Calculated properties

Task: estimate the SCAN result for rutile GeO2 (space group P42/mnm).
Answer: atomic volume 9 A^3/atom
As measured, it has a volume of 9.20 Å³/atom (diffraction).

Task: estimate the mBJ result for B6P (space group R-3m) (using the r²SCAN-relaxed structure).
Answer: calculated band gap 2.7 eV
When it is measured, the band gap is 3.4 eV (rhombohedral, 298 K, indirect).

Task: estimate the r2SCANh result for Pb7Bi4Se13 (space group C2/m).
Answer: E_form -0.6 eV per atom

Q: What does r²SCAN give for Ag2KPS4 (space group I-42m)?
A: The E_form is -0.6 eV per atom.

Task: estimate the RPBE result for SmK3As2S8 (space group C2/c).
Answer: a-axis lattice constant 10.859 Å, cell parameter along the b axis 20.173 Å, c-axis length 9.420 Å and lattice parameter β 118.81 deg

Q: What does optB86b-vdW give for MoF5 (space group C2/m)?
A: The atomic volume is 14 A^3/atom.
When MoF5 (C2/m) is measured, the volume is 14.65 Å³/atom (diffraction).

Task: estimate the LC-ωPBE result for CuNb3O8 (space group P21/c) (on the r2SCAN structure).
Answer: calculated Eg^dir 6.67 eV
Experimentally, CuNb3O8 (P21/c) has a smallest direct gap of 1.45 eV (powder, optical absorption edge).

Task: estimate the optB86b-vdW result for A15 GaCr3 (space group Pm-3n).
Answer: E_form 0.0 eV per atom
In experiments on GaCr3 (Pm-3n), the formation enthalpy is -47.2 kJ/mol, or -0.1223 eV/atom (powder, 298 K, direct synthesis calorimetry).

Q: What does OFR2 give for chalcopyrite AlCuS2?
A: The atomic volume is 18 A^3/atom.
When it is measured, the volume is 18.57 Å³/atom (diffraction).

Task: estimate the r2SCAN-L result for chalcopyrite MgSiP2.
Answer: atomic volume 21 A^3/atom
Measurements on MgSiP2 (I-42d) find a volume of 20.65 Å³/atom (diffraction).

Q: What does PBE+U give for CuFeS2 (space group I-42d)?
A: The site-resolved spin magnetic moment of Fe is 3.26 μ_B.
In experiments on CuFeS2 (I-42d), the ordered moment is 3.8 μB (chalcopyrite, for Fe).

Task: estimate the RPBE result for antifluorite Na2Se (space group Fm-3m).
Answer: atomic volume 28 A^3/atom
Experiment gives it a volume of 26.31 Å³/atom (diffraction).

Task: estimate the LAK result for B2 AlRu (space group Pm-3m).
Answer: polycrystalline shear modulus G 109 GPa, isotropic Young's modulus 277 GPa, ν_iso 0.277, c11 326 GPa, c12 147 GPa and c13 147 GPa
As measured, it has a shear modulus of 106 GPa (polycrystal, experimental column of Table 8), a Young's modulus of 271 GPa (polycrystal, experimental column of Table 8) and a Poisson's ratio of 0.28 (polycrystal, experimental column of Table 8).

Q: What does PBE+D3 give for body-centered tetragonal NbO2 (space group I41/a)?
A: The static dielectric constant κ is 43.
In experiments on NbO2 (I41/a), the static permittivity is 17.5 (low-temperature tetragonal, along c, 298 K, IR reflectance oscillator fit).

Task: estimate the r2SCAN+D3 result for alpha-AlH3.
Answer: a-axis lattice constant 4.379 Å and c-axis length 11.719 Å
When it is measured, a = 4.449, c = 11.804 Å (α).

Q: What does optB88-vdW give for pyrite CoS2?
A: The a-axis lattice constant is 5.534 Å.
As measured, CoS2 (Pa-3) has a = 5.523 Å (pyrite).

Q: What does r2SCANh give for monoclinic WO3 (space group P21/c)?
A: The calculated Eg^dir is 2.82 eV.
Experimentally, WO3 (P21/c) has a smallest direct gap of 3.5 eV (direct optical gap, photoelectrochemical).

Task: estimate the r²SCAN result for tetragonal RbH2PO4.
Answer: binding energy per atom relative to free atoms 4.47 eV per atom

Q: What does r²SCAN give for KSbSe2 (space group P-1)?
A: The E_form is -0.8 eV per atom.

Q: What does BEEF-vdW give for rock-salt EuS?
A: The atomic volume is 26 A^3/atom.
In experiments on it, the volume is 26.58 Å³/atom (diffraction).

Q: What does revPBE+D3 give for perovskite RbMnF3 (space group Pm-3m)?
A: The electronic dielectric constant is 2.58.
In the lab, RbMnF3 (Pm-3m) shows an electronic permittivity of 2.09 (single crystal, infrared reflectivity at room temperature).

Q: What does vdW-DF2 give for NH4Cl phase III?
A: The atomic volume is 10 A^3/atom.

Task: estimate the SCAN result for ZnNa2Ge2Se6 (space group I4/mcm).
Answer: a-axis lattice constant 7.825 Å and c-axis length 18.796 Å
Experiment gives it a = 7.757, c = 18.734 Å (293 K, diffraction).

Q: What does HSEsol give for Ca4LaO10B3 (space group Cm)?
A: The calculated Eg^dir is 5.99 eV.

Q: What does vdW-DF3-opt2 give for D022 Al3Nb?
A: The atomic volume is 16 A^3/atom.

Task: estimate the r2SCAN+D3 result for CrF3 (space group R-3c) (remark: D3 may have made this false).
Answer: E_form -3.1 eV per atom
Experiment gives it a formation enthalpy of -1147 kJ/mol (298.15 K, critical assessment of measured equilibria).

Q: What does HSE06+D3 give for rhombohedral Bi?
A: The a-axis lattice constant is 4.457 Å and the c-axis length is 11.524 Å.
In experiments on it, a = 4.546, c = 11.862 Å (hexagonal axes, 298 K, asymmetric X-ray film method).

Q: What does PBE+D3 give for Ag3Ba4Ge20 (space group Pm-3n)?
A: The atomic volume is 24 A^3/atom.
In experiments on it, the volume is 23.59 Å³/atom (diffraction).

Task: estimate the BLYP result for cubic TiEuO3.
Answer: atomic volume 12 A^3/atom
Experimentally, TiEuO3 (Pm-3m) has a volume of 11.91 Å³/atom (diffraction).

Task: estimate the r2SCAN with independent particles and r2SCAN's gap result for CuN3 (space group I41/a) (using the r²SCAN-relaxed structure).
Answer: electronic dielectric constant 6.47

Q: What does PBE give for rock-salt NaF?
A: The static dielectric constant κ is 6.
As measured, it has a static permittivity of 5.1.

Q: What does PBE0 give for aragonite-type SrCO3?
A: The polycrystalline shear modulus G is 31.5 GPa, the isotropic Young's modulus is 80.7 GPa, the ν_iso is 0.280, the c11 is 75.2 GPa, the c12 is 31.3 GPa and the c13 is 40.5 GPa.
Experimentally, it has a shear modulus of 32 GPa (strontianite (aragonite type), single crystal, 298 K, from single-crystal stiffnesses, Brillouin spectroscopy).